DFT results

With DFT-HSE06, we obtain for cadmium peroxide (Pnnm, #58) a calculated energy band gap of 2.7 eV.
Calculations on Li1 O6 Ta1 Te1 (R3, #146) with DFT-r2SCAN yield a density of 6.71 g cm⁻³, an E_hull (compound itself excluded from the hull) of -15 meV/atom and a cohesive energy per atom of 5.29 eV per atom.
Calculations on TiCd3 intermetallic (P63/mmc, #194) with DFT-r2SCAN yield a mean atomic volume of 20 A^3/atom.
With DFT-r2SCAN, we obtain for ZnO (F-43m) a mean atomic volume of 12 A^3/atom. As measured, ZnO (P63mc) has a volume of 11.90 Å³/atom (298 K, diffraction).
With DFT-r2SCAN, we obtain for the nickel silicide Ni2Si3 (P63/mmc, #194) a formation energy from the elements of -0.4 eV per atom.
With DFT-HSE06, we obtain for F2 O12 Y8 (C2/m, #12) a calculated direct band gap of 6.05 eV.
With DFT-HSE06, we obtain for the lutetium copper zinc selenide LuCuZnSe3 (R3m, #160) a calculated energy band gap of 1.9 eV.
Calculations on a neutral N-site vacancy (VN) in As1 Hf16 Li32 N31 (P3m1, #156) (N-rich chemical potentials) with DFT-r2SCAN yield a formation energy E_f of 4.3 eV.